At the DFT (PBEsol) level, Au$_{6}$TeO$_{6}$ in R$\bar{3}$ shows a volume per atom of 15.2 Å3/atom. According to DFT (LDA), TaNb$_{2}$N$_{3}$ in P6$_{3}$/mmc has a volume per atom of 10.3 Å3/atom. Experimentally, Ni3Sn (Pm-3m) has a volume of 13.03 Å³/atom (diffraction). According to TPSS, L12 Ni$_{3}$Sn in Pm$\bar{3}$m has a volume per atom of 12.6 Å3/atom. According to DFT (r2SCAN), Cu$_{2}$ZnSnS$_{2}$Se$_{2}$ in Fmm2 has a volume per atom of 21.4 Å3/atom.